Crystal & Symmetry & System & experiment & Method & Remark & V/N [Å³ per atom] \\
\hline
BST50 (BaSrTi2O6) & #38 & - & - & DFT-PBEsol & - & 12.3 \\
AlBNAs & R3m & -1.5% biaxial strain in the (0001) plane & - & DFT-PBEsol & - & 12.1 \\
ordered SnS0.5Te0.5 & #166 & - & - & MACE-MPA-0 (machine-learned potential) & - & 28.8 \\
RuIr2NbO8 & #35 & - & - & DFT-PBE & - & 11.2 \\
Ba2ZrTiO6 & P4/mmm & - & - & PW91 & - & 14.2 \\
diamond-cubic germanium & #227 & - & volume = 22.63 Å³/atom (diffraction) & PET-MAD-S 1.6 (machine-learned potential) & - & 23.0 \\
Fe3Co2Cu7 & #115 & - & - & DFT-PBEsol & - & 11.2 \\
MgCo3O4 & #38 & - & - & DFT-PBEsol & not the ground state & 11.8 \\
Al2GaNP2 & #156 & pressurized to 3 GPa & - & RPBE & - & 17.5 \\
CoAg & P-6m2 & spins ferromagnetic & - & revPBE & - & 15.0 \\
LaBiAl2O6 & P42/mcm & -1% biaxial strain in the (001) plane & - & DFT-PBEsol & - & 10.6 \\
Pb2SbCl & #156 & - & - & DFT (r2SCAN) & - & 36.8 \\
α-Ga2O3 & R-3c & -1% biaxial strain in the (0001) plane & unstrained Ga2O3 (C2/m): volume = 10.44 Å³/atom (273 K, diffraction) & PET-OMat-S (machine-learned potential) & - & 10.0 \\
Sr2ZrRuO6 & #87 & +1.2% (001) biaxial strain & - & MACE-MPA-0 (machine-learned potential) & - & 13.7 \\
HfSi5C6 & P3m1 & - & - & PET-MAD-S 1.6 (machine-learned potential) & - & 11.3 \\
face-centered cubic rhodium & - & - & volume = 13.75 Å³/atom (diffraction) & DFT-PBEsol & - & 13.5 \\
Ta3VO10 & Pm & +3% biaxial strain in the (001) plane & - & DFT-PBEsol & - & 13.8 \\
L10 AuCu & - & - & volume = 14.39 Å³/atom (diffraction) & DFT-PBE & - & 15.0 \\
SbNbC2 & #186 & pressurized to 1 GPa & - & DFT (LDA) & - & 17.2 \\
Ni7AuIn4 & #187 & - & - & DFT-PBEsol & - & 14.2 \\
CdHg5S6 & #6 & - & - & SevenNet-l3i5+D3(BJ) (machine-learned potential) & - & 26.0 \\
rubidium lead iodide (RbPbI3) & #62 & - & - & DFT-PBE & - & 46.4 \\
SrAg3AuSb2 & #160 & - & - & DFT-PBEsol & - & 22.4 \\
tetragonal thallium indium diselenide & #140 & - & volume = 27.77 Å³/atom (diffraction) & DFT (LDA) & - & 26.0 \\
AgInSeTe & #24 & -2.4% (001) biaxial strain & - & DFT-PBE & - & 31.4 \\
MgFeNi3Al5 & #156 & - & - & DFT-PBE & - & 14.4 \\
gallium arsenide (GaAs) & #194 & - & GaAs (F-43m): volume = 22.59 Å³/atom (diffraction) & DFT-PBEsol & - & 18.8 \\
TiVW2 & P2/m & - & - & PET-OMat-S (machine-learned potential) & - & 15.5 \\
ordered Mg0.25Zn0.75O & #6 & - & - & CHGNet 0.3.0 (machine-learned potential) & - & 12.4 \\
ordered Ge0.625Si0.375 & #8 & uniaxial strain ε = -2% along [010] & - & AM05 & - & 21.7 \\
Y3GeN3O2 & #42 & - & - & MACE-MPA-0 (machine-learned potential) & - & 13.1 \\
Y2ScGaN4 & #10 & - & - & DFT (r2SCAN) & - & 12.6 \\